DFT results

compound & space group & case & method & remark & result & expt. \\
\hline
Cr$_{2}$Ru & Fd$\bar{3}$m & - & LAK & - & near-Fermi-level density of states (DOS, window half-width ≈ 0.2 eV) 0.745 states/eV per atom & - \\
Zr$_{4}$PSe$_{5}$ & C2/m & - & HSE06 & - & E$_{f}$ -1.56 eV atom⁻¹ & - \\
brannerite-type cadmium metavanadate & C2/m & - & PBEsol & - & lowest zone-centre optic mode frequency (negative when imaginary) 111.8 cm^-1; mean high-frequency relative permittivity 6.196; n$_{∞}$ (orientational average) 2.489 & - \\
spinel magnesium orthogermanate & - & at 7.5 GPa & WC & doubtful & hole eff. mass (directional harmonic avg.) 0.890 m_e & - \\
Ag$_{3}$SF$_{2}$ & Immm & - & HSE06 & - & theoretical band gap 0.00 eV & - \\
C24H16S2 & P21 & - & rVV10 & - & lowest zone-centre optic mode frequency (negative when imaginary) -101.3 cm^-1 & - \\
YInHf$_{2}$O$_{7}$ & Imma & on the lattice of YInIr2O7 & HSE06 & - & theoretical direct gap E$_{g}$,dir 3.025 eV & - \\
CoNiAl$_{6}$ & P$\bar{6}$m2 & - & EAM (force field) & - & volume 16.4 Å³ per atom & - \\
CsKNa$_{2}$Mg$_{4}$Bi$_{4}$ & I4mm & - & PBEsol & doubtful: the gap is so narrow that the bands may be inverted & hole eff. mass (directional harmonic avg.) 0.414 m_e & - \\
KAgCl$_{3}$ & R$\bar{3}$c & - & LDA & doubtful: it includes the strain energy of another functional's geometry & E$_{f}$ -1.22 eV atom⁻¹ & - \\
Hg5ZnS3Se3 & P3m1 & - & Stillinger-Weber (force field) & without LO-TO splitting & top zone-centre optical mode 401 cm^-1 & - \\
C$_{3}$Si & Pmma & +1.5% biaxial strain in the (001) plane & r2SCAN-L & - & E$_{strained}$ − E$_{unstrained}$ 6.444 meV per atom; avg. in-plane stress (+ = tension) 8.618 GPa & - \\
TiNb2AlC2 & P63/mmc & - & MS1 & - & volume 13.0 Å³ per atom & - \\
W5Al2C3 & R-3m & - & SevenNet-l3i5 (machine-learned potential) & - & lowest zone-centre optic mode frequency (negative when imaginary) 12.05 cm^-1 & - \\
Ba$_{2}$Ir$_{2}$Al$_{7}$Tl & P2/m & - & r2SCAN & - & volume 22.5 Å³ per atom & - \\
Rb2NbBr6 & Fm-3m & - & PBEsol & - & K$_{0}$ 14 GPa & - \\
InMgSb & R3m & -3.6% biaxial strain in the (0001) plane, other dimensions held & HSE06 & - & near-Fermi-level density of states (DOS, window half-width ≈ 0.2 eV) 0.281 states/eV per atom & - \\
B2 LuZn & - & - & r2SCAN & - & near-Fermi-level density of states (DOS, window half-width ≈ 0.2 eV) 0.645 states/eV per atom; Fermi velocity averaged over the Fermi surface 5.266 10⁵ m/s & - \\
Be4Mg2SeTe5 & Cm & at 1 GPa & r2SCAN & doubtful & electron band mass 0.38 m_e & - \\
Fe$_{3}$MnNi$_{12}$ & P4/mmm & - & PBEsol & - & volume 10.7 Å³ per atom & - \\
Heusler TiCo$_{2}$Al & - & - & PBEsol & - & E$_{f}$ -0.64 eV atom⁻¹ & formation enthalpy = -220 kJ/mol (powder, 298 K, high-temperature direct synthesis calorimetry) \\
NpNi$_{2}$Si$_{2}$ & I4/mmm & +0.75% biaxial strain in the (110) plane & PBEsol & - & theoretical band gap 0.00 eV & - \\
AgCuAuI2Br2 & Aem2 & - & r2SCAN-L & - & theoretical band gap 0.00 eV & - \\
KBe3MnF9 & P-6c2 & - & PBE+U & - & E$_{f}$ -3.41 eV atom⁻¹ & - \\